Crystal, Symmetry, System, experiment, Functional, Remark, Result
ZrSi2O6, "P-31m, no. 162", with the lattice vectors of ZrGe2O6, -, revPBE0, -, "theoretical direct gap Eg,dir 5.856 eV"
wurtzite zinc monoselenide, -, "+3% uniaxial deformation along [1-100], cell otherwise fixed", "unstrained ZnSe (wurtzite, P63mc): band gap 2.8 eV", LDA, -, "theoretical direct gap Eg,dir 0.934 eV"
FeRu3Ga12, Amm2, +3.6% biaxial strain in the (001) plane, -, evGW0@r2SCAN, -, "theoretical direct gap Eg,dir 0.354 eV"
Al2BAs3, "I-4m2, no. 119", pressure: 4 GPa, -, TASK, -, "theoretical direct gap Eg,dir 1.566 eV"
KSc2F7, "Cmmm, no. 65", -, -, r2SCAN, -, "theoretical direct gap Eg,dir 6.591 eV"
GeSi5C2, Pmm2, -, -, HSE06, doubtful, "theoretical direct gap Eg,dir 0.436 eV"
CdZn4S4Se, "I-4m2, no. 119", -, -, DD-r2SCANH, -, "theoretical direct gap Eg,dir 3.221 eV"
SnPtS4, P-3m1, at 2 GPa, -, rev-vdW-DF2, -, "theoretical direct gap Eg,dir 1.138 eV"
K2PtS2, "Cmc21, no. 36", pressure: 1 GPa, -, PBEsol, -, "theoretical direct gap Eg,dir 1.720 eV"
MoO3-II, P21/m, +3% biaxial strain in the (001) plane, "MoO3 (orthorhombic alpha-MoO3, Pnma): smallest direct gap 3.2 eV (nanostructure, diffuse reflectance spectroscopy)", TASK, -, "theoretical direct gap Eg,dir 3.775 eV"
Mg2CdP2, P3m1, on the lattice of Mg2ZnP2, -, MN15, -, "theoretical direct gap Eg,dir 3.706 eV"
MgZn3S4, Amm2, -, "Zn0.75Mg0.25S (alloy, P63mc): band gap 3.95 eV (film, 300 K, optical transmission)", DD-r2SCANH, -, "theoretical direct gap Eg,dir 4.208 eV"
MgRuO4, "Pnc2, no. 30", under biaxial strain of -0.8% in the (001) plane, -, HSE06, doubtful, "theoretical direct gap Eg,dir 1.103 eV"
Ag4Au2TaNbS8, "P-4m2, no. 115", under biaxial strain of -3% in the (001) plane, -, RS-DDH, -, "theoretical direct gap Eg,dir 2.953 eV"
TaNbCo2Si2, "P-4m2, no. 115", -, -, r2SCAN+rVV10, -, "theoretical direct gap Eg,dir 1.539 eV"
rhombohedral perovskite potassium metaniobate, -, under biaxial strain of +2% in the (0001) plane, -, r2SCANh, -, "theoretical direct gap Eg,dir 4.644 eV"
ZnAt2, "P42/nmc, no. 137", -, -, HSE06+D3, -, "theoretical direct gap Eg,dir 2.257 eV"
KAuBr2, "P63/mmc, no. 194", with the lattice vectors of KAuCl2, -, rSCAN, -, "theoretical direct gap Eg,dir 3.655 eV"
Sn2Pb3S2Te3, Cm, -, -, PBEsol, doubtful: the gap is so narrow that the bands may be crossed or inverted, "theoretical direct gap Eg,dir 0.110 eV"
zirconium orthogermanate (ZrGeO4), "I41/a, no. 88", under biaxial strain of -0.75% in the (001) plane, -, HSE06, -, "theoretical direct gap Eg,dir 6.108 eV; total energy per atom referenced to zero strain 1.806 meV atom⁻¹; average of the two in-plane principal stresses (tension taken as positive) -3.747 GPa"
BeCdSeTe, Pmm2, +0.5% uniaxial strain along [001], -, HSE06, -, "theoretical direct gap Eg,dir 1.822 eV"
Zn2Hg2STe3, R3m, -, -, HSE06, -, "theoretical direct gap Eg,dir 0.173 eV"
delafossite LaCuO2, R-3m, +1.2% biaxial strain in the (0001) plane, -, PBEsol+U, -, "theoretical direct gap Eg,dir 3.023 eV"
Ge4Sn2S4TeSe, "Cm, no. 8", -, -, OFR2, -, "theoretical direct gap Eg,dir 0.203 eV"
SnZr2Se3S3, P1, -, -, HISS, -, "theoretical direct gap Eg,dir 1.551 eV"
Ag2ZnSnS3Te, "Cm, no. 8", -, -, MN15, -, "theoretical direct gap Eg,dir 2.451 eV"
ordered ZnS0.5Se0.5, "I-42d, no. 122", -, -, evGW0@PBEsol, -, "theoretical direct gap Eg,dir 2.895 eV"
Mg2CdZnO4, "P-4m2, no. 115", "ε_[001] = +0.5%, uniaxial", -, M06-SX, -, "theoretical direct gap Eg,dir 3.179 eV"
In2Ga2BN5, "R3m, no. 160", -, -, TASK, -, "theoretical direct gap Eg,dir 1.151 eV"
Al2WO6, P-31m, at 5 GPa, -, HSE06, -, "theoretical direct gap Eg,dir 4.337 eV"
CsRbMg2Sb2, "P4mm, no. 99", -, -, PBEsol, -, "theoretical direct gap Eg,dir 0.984 eV"
aluminum monophosphide (AlP), "P42/mnm, no. 136", under biaxial strain of +1.5% in the (100) plane, "unstrained AlP (zincblende, F-43m): smallest direct gap 3.62 eV (300 K, excitonic gap, photoluminescence)", GW (G₀W₀@PBE), -, "theoretical direct gap Eg,dir 2.404 eV"